First-principles data

Crystal  Space group  experiment  Functional  Result
Pt2AlO6  No. 58  -  r²SCAN  net magnetization 0.12 T; spin polarisation P(E_F) -98 %
FeCoNiPt  No. 47  FeCoNiPt (alloy, Fm-3m): saturation moment per atom 1.452 μB (50 K, isothermal magnetization)  r²SCAN  net magnetization 1.43 T; spin polarisation P(E_F) -37 %
Ba2Pu3O8  No. 12  -  r²SCAN  net magnetization 0.57 T
PbBi6O12  No. 148  -  r²SCAN  net magnetization 0.077 T; spin polarisation P(E_F) -66 %
Ti4CuC2S  No. 187  -  r²SCAN  net magnetization 0.099 T; spin polarisation P(E_F) -17 %
CuHf2F11  No. 15  -  r²SCAN  net magnetization 0.13 T
C19H12CoN4O4  Cc  -  r2SCAN+rVV10  net magnetization 0.088 T
TiCoNiPt  Pmmm  -  r²SCAN  net magnetization 0.20 T; spin polarisation P(E_F) -81 %